DFT results

1. SrCaSi2N4 [C2]: DFT-r2SCAN formation energy -1.37 eV/atom
2. K2Pd3S4 [Fmmm]: DFT-r2SCAN formation energy -0.84 eV/atom
3. CsSc2InSe4 (cesium scandium indium selenide) [R-3m]: r2SCAN+rVV10 formation energy -1.61 eV/atom
4. RbF2 [I4/mmm]: PBE0 formation energy -1.88 eV/atom
5. RbCdZrF7 (rubidium cadmium zirconium fluoride) [Cmcm]: PBE0 formation energy -3.32 eV/atom
6. K2UReO6 (potassium uranium rhenium oxide) [Fm-3m]: r2SCAN+U formation energy -2.54 eV/atom
7. tetragonal barium titanate: DFT-r2SCAN formation energy -3.42 eV/atom [experiment: formation enthalpy = -1660 kJ/mol, or -3.441 eV/atom (298 K, Barin's thermochemical tables)]
8. NbCoB (niobium cobalt boride) [P-62m], no spin: DFT-r2SCAN formation energy -0.50 eV/atom
9. CeNbN3 [P21/m]: DFT-r2SCAN formation energy -1.44 eV/atom
10. Rb2NiPdF6 (rubidium nickel palladium fluoride) [I4/mmm]: r2SCAN+U formation energy -2.40 eV/atom
11. KCuCoO3 (potassium copper cobalt oxide) [C2/c]: DFT-r2SCAN formation energy -1.17 eV/atom
12. marcasite-type MnSb2 [Pnnm]: DFT-PBE formation energy 0.01 eV/atom
13. BaCrCl4 (barium chromium chloride) [I4/mcm]: r2SCAN+rVV10 formation energy -2.20 eV/atom
14. KOs2O6 (potassium osmium oxide) [P4/mmm]: DFT-PBE formation energy -1.12 eV/atom
15. BaTiF6 (barium hexafluorotitanate) [Fm-3m]: DFT-HSE06 formation energy -3.83 eV/atom
16. ordered Mg1.5Zn1.5Sb2 [P3m1]: DFT-r2SCAN formation energy -0.27 eV/atom
17. Rb2NiBr6 [P21/m]: r2SCAN+rVV10 formation energy -1.12 eV/atom
18. Y5Bi3F [P63/mcm]: DFT-r2SCAN formation energy -1.30 eV/atom
19. intermetallic TaCo2Ir [P4/mmm]: DFT-r2SCAN formation energy -0.31 eV/atom
20. NaGeO2F [Pna2_1]: DFT-r2SCAN formation energy -2.10 eV/atom
21. LuNi4Cd [F-43m]: DFT-PBE formation energy -0.36 eV/atom
22. Ca2YbRuO6 (calcium ytterbium ruthenium oxide) [P2_1/c]: DFT-r2SCAN formation energy -2.64 eV/atom
23. Cs2SbICl5 [Cmmm]: HSEsol formation energy -1.39 eV/atom
24. Ba2MnTiO6 (barium manganese titanium oxide) [R-3m]: DFT-r2SCAN formation energy -3.00 eV/atom